We ran HSE06 on tsumoite (bismuth monotelluride) (+2.4% isotropic strain within the (0001) plane) (remark: doubtful: the step to a band edge, which was taken from another method's bands, may not hold here) and found that its theoretical band gap is 0.00 eV. We ran MACE-MPA-0 (machine-learned potential) on tetragonal InAlSb<sub>2</sub> in P-4m2, no. 115 (-2.25% isotropic strain within the (001) plane) (remark: without LO-TO splitting) and found that its top optical phonon is 290 cm-1. In the lab, CuSe (P63/mmc) shows a volume of 19.31 Å³/atom (diffraction). We ran PBEsol on hexagonal copper monoselenide (CuSe) in P6<sub>3</sub>mc, no. 186 and found that its volume is 19.7 Å³/atom. When Mo0.5W0.5Se2 (monolayer, P63/mmc) is measured, the optical gap is 1.65 eV (monolayer, 12 K, photoluminescence). We ran HSEsol on orthorhombic WMoSe<sub>4</sub> in Pmmn, no. 59 and found that its theoretical band gap is 1.26 eV.